Computed values

According to r2SCAN+rVV10, rock-salt TlBr in Fm-3m has an average volume per atom of 36.0 A^3/atom. Measurements on TlBr (Pm-3m) find a volume of 31.52 Å³/atom (diffraction).
At the r2SCAN shifted to the HSE06 gap level, Na2Er2O(BO3)2 in P21/c shows a long-wavelength limit of the optical refractive index n∞ of 1.73, a high-frequency dielectric constant ε∞ of 3.00, a refractive index at 589 nm of 1.75, a zero-frequency electronic birefringence Δn(0) of 0.028, a birefringence Δn at 589 nm of 0.029 and a νd of 60.
According to HSE06 hybrid DFT, Rb2NdTbS4 in P2/m (remark: 4f levels left out) has a computed bandgap energy of 3.12 eV.
According to r2SCAN+rVV10, CrTeSe4 in C2/m has an E_form of -0.34 eV atom⁻¹.
At the r2SCAN+rVV10 level, SrSnAs in P4/nmm shows a C11 of 71.3 GPa, a C12 of 48.5 GPa, a C13 of 9.9 GPa, a C33 of 112 GPa, a C44 of 17.1 GPa and a C66 of 46.4 GPa.
According to r2SCAN shifted to the HSE06 gap, Zr3SnO8 in P-43m has a long-wavelength limit of the optical refractive index n∞ of 2.13, a high-frequency dielectric constant ε∞ of 4.54, a refractive index at 589 nm of 2.17, a νd of 39, an energy at which direct absorption first reaches 1 per micrometre of 5.84 eV and a computed onset–gap separation (E_onset − E_gap) of 0.06 eV.
According to r2SCAN meta-GGA, Li3Zn2PtO6 in C2/m has a density of states at the Fermi level with spin-orbit coupling of 0.54 per eV per atom and an atomization energy per atom with SOC of 4.03 eV atom⁻¹.
At the r2SCAN + spin-orbit coupling level, K2CeSc2S6 in C2/m shows a spin-orbit-induced spin splitting in the valence band of 0.00 meV, a linear spin-splitting coefficient for holes of 0.00 eV Å, a spin splitting of the conduction band of 0.00 meV and a conduction-band spin-splitting constant α of 0.00 eV Å.
At the r2SCAN meta-GGA level, TaNb5 in Cmmm shows a DOS(EF) of 1.41 per eV per atom.
At the r2SCAN meta-GGA level, Rh3In3Ga in R-3m shows a bulk modulus K of 147 GPa.
According to HSE06 hybrid DFT, MgV6O15 in P1 has a largest unsigned sphere-projected magnetic moment among vanadium sites of 0.71 Bohr magnetons.
According to r2SCAN+rVV10, RbSH in P21/m has a splitting of the top two valence bands of 0.01 eV.